DFT results

crystal, space group, case, theory, remark, result, experiment
Hf14ZrNbO32 (hafnium zirconium niobium oxide), No. 1, -, HSE06, -, calculated band gap 1.95 eV, -
AlHf4N3, P63/mmc, dilute V solute, r2SCAN, -, solution energy of V 0.59 eV; solution energy of V at the solubility limit 0.99 eV; relaxation volume of the V solute -3.6 Å3, -
half-Heusler CuMgSb, -, -, r2SCAN, -, ΔH_f -0.34 eV/atom, -
Y17NiZr6O36 (yttrium nickel zirconium oxide), No. 1, -, r2SCAN, -, cell volume per atom 14.5 Å³ per atom, -
Nb6InAl, Pm-3, (201) surface, r2SCAN, -, surface energy 2.06 J/m2, -
Mg2GeSe4, No. 62, -, r2SCAN, -, density 4.32 g cm⁻³; signed distance to the hull of all other phases (positive above) -15 meV per atom; crystal binding energy relative to isolated atoms 3.48 eV/atom, -
intermetallic LaNi2Rh3, No. 65, -, r2SCAN, -, density 9.75 g cm⁻³; crystal binding energy relative to isolated atoms 5.22 eV/atom; density of states at the Fermi level 1.168 per eV per atom, -
HfW17Se36 (hafnium tungsten selenide), No. 187, -, r2SCAN+rVV10, -, calculated band gap 0.00 eV, -
LuCuO3, Pnma, -, r2SCAN+U, -, magnetic moment 0.00 μB/atom, -
Al10Ge2O19, No. 36, -, "the study of doping limits (r2SCAN, against HSE06's band edges)", -, p-type doping limit relative to the valence band maximum 2.15 eV, -
ScSb15Br48 (001) surface, No. 8, -, r2SCAN+rVV10, -, surface energy 0.14 J/m2, -
Ti8C7N, No. 225, -, r2SCAN, -, magnetic moment 0.00 μB/atom, -
NiCu15, P-6m2, interstitial Co, r2SCAN, with the framework broken, Co binding energy (one added atom) -3.95 eV, -
hexagonal GaTe, P63/mmc, -, HSE06+D3, -, cell volume per atom 28.8 Å³ per atom, GaTe (C2/m): volume = 29.94 Å³/atom (diffraction)
intermetallic HfNi2, No. 139, -, r2SCAN, -, modulus of rigidity 32 GPa; tensile modulus 92 GPa, -
ordered Mg0.6Zn0.4Te, No. 119, -, r2SCAN+rVV10, -, cell volume per atom 31.2 Å³ per atom, -